TiFe, (110)-oriented film, approximately 8 Å thick, with Os on the outermost Fe sites; rev-vdW-DF2; E_vac − EF: 5.07 eV
RuBr3 (P6_3/mcm, #193), neutral Ru self-interstitial, (0001) biaxial strain ε = +1.2%, 24-atom cell, Br-rich limit; rev-vdW-DF2; formation enthalpy: 3.78 eV
ZnTiO2Cl2, atomically thin sheet; HSE03 (remark: doubtful); E_vac − E_CBM: 5.06 eV
ordered Ta0.5Nb0.5P (Pc, #7), neutral Ta monovacancy, 32-atom supercell, elemental reference states; r2SCAN+D3(BJ)-ATM (remark: doubtful: it includes the strain energy of another functional's geometry); formation enthalpy: 4.77 eV
Ga3PAs2 (Imm2); PBE; volume: 22.7 Å3/atom
Sr2CuO2I2 (I4/mmm), sheet, 2 layers; LDA; E_vac − EF: 6.31 eV
Sc2InAl2N5 (R-3m, #166), Zn atom occupying an Al lattice site, 1 out of 8; MACE-MPA-0 (machine-learned potential); energy of substitution: 2.90 eV
SnSSe (P2_1/m, #11), Al atom occupying a Sn lattice site, with 25% aluminum; PBE+D3; calculated maximum bandgap in the neighbourhood of the Fermi energy: 0.581 eV; calculated E_LUMO − E_HOMO: 0.000 eV [experiment: SnSSe (alloy, P-3m1): band gap = 1.59 eV (nanostructure, diffuse reflectance)]
TaMo (010) (Cmmm, #65), 11.7 Å thick film; PBE; E_vac − EF: 4.64 eV
ordered Si0.5Ge0.5 (P1, #1), neutral Ge monovacancy (site 6 of 6), germanium-rich, 24 atoms/cell; PBEsol; formation enthalpy: 2.27 eV
TiSiC2 (11-20) (P3m1, #156), 9.7 Å thick film; HSE06; calculated bandgap: 1.74 eV
karrooite (MgTi2O5) (Cmcm, #63), (001) facet, 10.1 Å thick film; RPBE; E_vac − E_CBM: 3.54 eV